First-principles data

| Crystal | Symmetry | Case | Functional | Remark | Result | measured |
|---|---|---|---|---|---|---|
| ordered Ge0.25Sn0.5Si0.25O2 | Cmm2 | - | DFT-LDA | - | calculated bandgap 1.2 eV | - |
| Bi2Te2Se | - | 2D slab, -0.75% biaxial strain in its plane | HSE06@PBE | - | calculated minimum direct band gap 1.678 eV | - |
| CdZn5STe5 | P3m1 | - | PET-MAD-S 1.6 (machine-learned potential) | - | lowest optical phonon frequency at Γ (imaginary shown as negative) 24.34 cm⁻¹ | - |
| HfTiN2 | C2/m | R-3m order | GGA-PBEsol | - | electronic DOS in a window of about ±0.4 eV centered on the Fermi energy 0.386 states/eV per atom; relative energy E_rel (reference: C2/m ordering) -0.101 meV/atom | - |
| rocksalt RbBr | - | - | revTPSS | - | electron effective mass m* 0.40 m₀ | - |
| ordered In0.5Ga0.5Te | Pmn21 | - | PET-OMAD-S (machine-learned potential) | - | V/N 28 Å3/atom | - |
| ZnSiN2 | P3m1 | +0.8% uniaxial strain along [1-100] | PET-OMAD-S (machine-learned potential) | - | E_strain 0.499 meV/atom; uniaxial stress (+ tensile, − compressive) 2.048 GPa | - |
| SbFeO2F2 | C2/c | - | r²SCAN | - | V/N 13 Å3/atom | volume 13.15 Å³/atom (293 K, diffraction) |
| rock-salt CrN | Fm-3m | - | GGA-PBEsol | not the ground state | electronic DOS in a window of about ±0.2 eV centered on the Fermi energy 1.159 states/eV per atom; spin polarisation of the electronic states near the Fermi level 55.36 %; maximum site-projected spin moment 1.748 μ_B | ordered moment 2.4 μB (for Cr, in the orthorhombic phase below the Néel point, by neutron diffraction) |
| ordered Ga0.75Al0.25P0.75As0.25 | Cm | +2% biaxial strain in the (001) plane | GGA-PBE | - | electron effective mass m* 0.10 m₀ | - |
| HfTa2C2Si | P-3m1 | at 5 GPa | r²SCAN | - | V/N 13 Å3/atom | - |
| InGe2SbS5 | - | 2D slab, +3.6% biaxial strain in its plane | GLLB-SC | - | hole effective mass (harmonic mean over directions) 0.624 m₀ | - |
| Sn3MgO4 | Amm2 | +0.8% biaxial strain in the (001) plane | PET-MAD-S 1.6+D3(BJ) (machine-learned potential) | - | E_strain 1.274 meV/atom; mean in-plane normal stress in the tension-positive convention 1.444 GPa | - |
| Sn2HfGeSi2N8 | Cm | - | GGA-PBEsol | - | unit-cell edge length a 10.31 Å; unit cell dimension b 6.076 Å; cell parameter along the c axis 6.004 Å; crystal density 7.051 g/cm^3; mean nearest-neighbour distance 1.905 Å; cell angle beta (conventional cell) 124.7 ° | - |
| WSnS4 | P-6m2 | - | rev-vdW-DF2 | - | crystal density 5.944 g/cm^3; mean nearest-neighbour distance 2.511 Å; unit-cell edge length a 3.379 Å; cell parameter along the c axis 12.17 Å; average nearest-neighbor distance at the 3-coordinate S site 2.511 Å | - |
| InGaS2 | P-6m2 | - | optB88-vdW | - | V/N 25 Å3/atom | - |
| Sc2InAl3Cd3O12 | Cm | - | GGA-PBEsol | - | V/N 12 Å3/atom | - |
| PtAl2 | I4/mmm | -2% biaxial strain in the (001) plane | GGA-PBE | - | electronic DOS in a window of about ±0.2 eV centered on the Fermi energy 0.230 states/eV per atom; average Fermi velocity 9.658 10⁵ m/s; E_strain 11.25 meV/atom; mean in-plane normal stress in the tension-positive convention -6.049 GPa | - |
| Ge2BiSbSe5 | R3m | +1% biaxial strain in the (0001) plane, other dimensions held | rev-vdW-DF2 | - | E_strain 1.294 meV/atom; mean in-plane normal stress in the tension-positive convention 1.000 GPa | - |
| Ba2TiSnO6 | P4/mmm | - | HSEsol | - | calculated minimum direct band gap 3.446 eV | - |
| TiWO5 | Pm | +1% biaxial strain in the (001) plane | optB88-vdW | - | calculated bandgap 1.3 eV | - |
| ordered SnS1.75Se0.25 | R3m | - | HSE | - | calculated bandgap 1.7 eV | - |
| Mg2YTaO6 | P4/mmm | - | r²SCAN | - | electron effective mass m* 0.31 m₀ | - |
| Pb2CO3Br2 | P4/mbm | at 2.5 GPa | HSE06@PBE | - | calculated bandgap 3.7 eV | - |